DFT results

corundum-type V2O3 (R-3c), uniaxial strain ∥ [11-20]: +3% / r²SCAN / density of states within about 0.2 eV of the Fermi level 0.484 states/eV per atom / spin polarisation near the Fermi level 100 % / largest spin moment on one atom 1.907 μB / uniaxial stress, positive in tension 4.118 GPa; vs experimental value: unstrained V2O3 (R-3c): ordered moment = 1.2 μB (for V)
Cs3 F1 H2 (Immm) / HSE / density 3.779 g/cm³ / mean distance to the nearest neighbour 3.096 Å / lattice constant a 4.419 Å / lattice constant b 6.267 Å / lattice constant c 13.32 Å / shortest distance from Cs to another atom 3.057 Å
C20H14S2 (P21/c) / rVV10 / volume 10 Å³/atom; vs experimental value: volume = 10.11 Å³/atom (93 K, diffraction)
orthorhombic SiSe2 (Ibam), (001) plane strained biaxially by +3% / HSE06@PBE / calculated smallest direct gap 2.969 eV
ordered HgGeP0.5As1.5 (C2), C2-type order, 42% pairs of dissimilar atoms / r²SCAN / energy of formation 0.0 eV/atom
Hg2InBi5 intermetallic (Cm) / PET-OMat-S (machine-learned potential) (remark: doubtful: it relaxed to a cell whose proportions differ from the given one's by over 8%) / energy of formation 0.1 eV/atom
CaRh3Sn2 intermetallic (P6/mmm) / MS1 / energy of formation -0.6 eV/atom
PdCu8 (I4/mmm) / PET-OMAD-S (machine-learned potential) / volume 12 Å³/atom
Sb1 Sc1 Se1 Te2 (R3m) / r²SCAN+D3(BJ) / density 5.785 g/cm³ / mean distance to the nearest neighbour 2.873 Å / lattice constant a 4.092 Å / lattice constant c 29.74 Å / mean distance from the Sc site to its 6 nearest neighbours 2.843 Å
MoCo intermetallic (R-3m) / WC (remark: not the ground state) / energy of formation 0.3 eV/atom
CrRh4NiAl2 intermetallic (P4/mmm) / BEEF-vdW / density of states within about 0.2 eV of the Fermi level 1.093 states/eV per atom / spin polarisation near the Fermi level -20.97 % / largest spin moment on one atom 2.403 μB
Ni8PdAu3 intermetallic (P-6m2) / EAM (force field) / elastic constant C44 5.12 GPa / Poisson's ratio (Hill average) 0.428